DFT results

According to our DFT code (PBEsol), Si: the Si(001) surface with 3 N and 2 O added, structure 52b744 has a net change in energy since the start of -5.03 eV.
At the DFT (r2SCAN) level, the (210) surface of CuS (space group F-43m) shows a surface energy σ of 0.59 J/m².
According to HSE06+D3, In2Ga2Sn5S16 (space group P-3m1) has an E_f of -0.60 eV per atom.
According to DFT (r2SCAN), cubic Be3Sb2O6 (space group I-43m) has a mean atomic volume of 11.8 Å³ per atom.
At the DFT (r2SCAN) level, Zr2Pt2In (space group P4/mbm) shows a mass density of 11.70 g/cc, a decomposition energy ΔE_d (compound minus competing phases) of 14 meV per atom, a cohesive energy of 6.08 eV per atom and a N(E_F) of 0.44 per eV per atom.
According to VASP (PBE), 3C-AlN (thickness 2.6 µm, doping 1e16 cm⁻³) has a reverse breakdown voltage V_BR of 774 V, a peak electric field at breakdown of 3.26 MV/cm, a base-10 logarithm of the tunnel current density at breakdown of -10.3 A/cm² and a field at which the electron impact ionization coefficient reaches 10⁴ cm⁻¹ of 24.6 MV/cm.
According to HSE (33% exact exchange) defect energies in mass action, SnS:Na (N_Na = 10^18.56 cm⁻³, T_growth = 300 °C, anion share = 1) has a log10 hole carrier concentration (cm-3) of 18.57 and a thermodynamic supersaturation of -0.104 eV.
At the DFT (r2SCAN) level, orthorhombic InNbTeO5(TeO3) (space group Pca2_1) shows an ionisation energy of a hydrogen-like donor of 37.17 meV, an a_B* of a hydrogen-like donor of 5.4 Å and a static relative permittivity ε_r screening a point charge of 34.3.
At the DFT code (PBE) level, the Rh3Ag overlayer on Ir(111) shows a d-band center relative to the Fermi level of -1.84 eV, a lowest swap energy with the first subsurface layer of 0.22 eV, an ORR overpotential of 1.43 V, a HER overpotential η_HER of 0.44 V and a dissolution potential of 0.61 V.
According to HSE06+D3, hexagonal WTe2 (space group P6_3/mmc) has a magnetization M of 0.00 μB/atom.
At the a fit to the RPA's screening (on r²SCAN's bands) level, TlBiBrCl5 (space group C2/m) shows a screening parameter μ of 1.17 Å⁻¹.
According to DFT (r2SCAN), orthorhombic Bi2GeO5 (space group Cmc2_1) has a mean atomic volume of 14.7 Å³ per atom. As measured, Bi2GeO5 (Cmc21) has a volume of 14.46 Å³/atom (diffraction).
At the DFT (r2SCAN) level, C15 LaIr2 shows a magnetization M of 0.00 μB/atom.
According to r²SCAN+rVV10, a (10-10)-oriented trigonal ZnInIO6 surface (space group P321) has a χ (semilocal DFT) of 6.72 eV and an ionization energy (IE) calculated with a semilocal XC functional of 8.48 eV.
At the DFT (r2SCAN) level, monoclinic CuZr3PS4 (space group P2/m) shows a mass density of 4.60 g/cc, a decomposition energy ΔE_d (compound minus competing phases) of 58 meV per atom, a cohesive energy of 5.51 eV per atom and a N(E_F) of 0.44 per eV per atom.
At the DFT-PBE level, a (110)-oriented cubic Sr3Ir4Sn4 surface (space group I-43m) (alt. termination) shows a surface energy σ of 1.01 J/m².
According to DFT (r2SCAN), SrPt3 (space group R-3m) has an E_f of -0.78 eV per atom.
At the HSE with exact exchange tuned to Koopmans' condition for each design level, a hole carrier in rutile-phase SnO2 with applied lattice strains of +1.1% and −3% shows a carrier self-trapping energy (E_st) of 0.265 eV, a polaron hopping barrier of 0.363 eV, an optical depth of the localised level of 1.70 eV and an energy retained after loss of the hole of 0.000 eV.
At the DFT (r2SCAN) level, Lu2MgS4 thiospinel shows a magnetization M of 0.00 μB/atom.
At the DFT (r2SCAN) level, a neutral V_O center in monoclinic KSrBi2O6 (space group P2_1/m) (O-rich chemical potentials) shows a defect formation energy of 1.32 eV.
According to DFT (r2SCAN), tetragonal Ca2Al2GeO7 (space group P-42_1m) has a magnetization M of 0.00 μB/atom.
According to DFT (r2SCAN), scheelite CaWO4 has a largest principal effective mass of holes of 19.92 m₀, a VB1–VB2 splitting at the VBM of 0.00 eV, a smallest splitting between the lowest and next conduction bands near the conduction band minimum of 0.16 eV and a smallest energy separation to the next band among states near the valence band maximum of 0.00 eV.
At the DFT-PBE level, a (110)-oriented tetragonal La2Bi surface (space group I4/mmm) shows a surface energy σ of 0.73 J/m².
According to our DFT code (r²SCAN), CuGaSe2:Be (N_Be = 10^20.2 cm⁻³, T_growth = 950 °C, anion share = 1, Cu share = 1) has an acceptor level E_A of 0.0408 eV.